HSE gives La2Ga2TeSe3 [Pm] a calculated band gap of 0.85 eV.
OFR2 predicts that AuScO₂ [R3̄m, rhombohedral] has a calculated band gap of 1.94 eV.
GW (G₀W₀@r2SCAN) predicts that CdAgGaSe₂S [P1, triclinic] (on the lattice of MgAgGaSe2S) has a calculated band gap of 1.14 eV.
HSE predicts that CuZn₂GaTe₄ [I4̄2m, tetragonal] has a calculated band gap of 1.68 eV.
r²SCAN gives Ca2ZnGa [Fm-3m] (on the lattice of Ca2AuGa) a calculated band gap of 0.00 eV.
HISS gives BaZnGa [P6̄m2, hexagonal] a calculated band gap of 0.00 eV.
HSE predicts that Ag3AlGa2Se6 [C2] has a calculated band gap of 1.20 eV.
AK13 gives V₂MoO₈ [Cmm2, orthorhombic] (+2% uniaxial strain along [001], other dimensions held) a calculated band gap of 1.42 eV.
BEEF-vdW gives RbTcF₆ [Fm3̄m, cubic] (+3% biaxial strain in the (110) plane, other dimensions held) a calculated band gap of 0.00 eV.
In experiments on SnTe (Fm-3m), the band gap is 0.2 eV. r²SCAN gives rhombohedral stannous telluride a calculated band gap of 0.40 eV.
AM05 gives Sr2AgAuO4 [C2/m] a calculated band gap of 1.49 eV.
LDA predicts that Sb₃AsO₂S₄ [Cm, monoclinic] has a calculated band gap of 0.98 eV.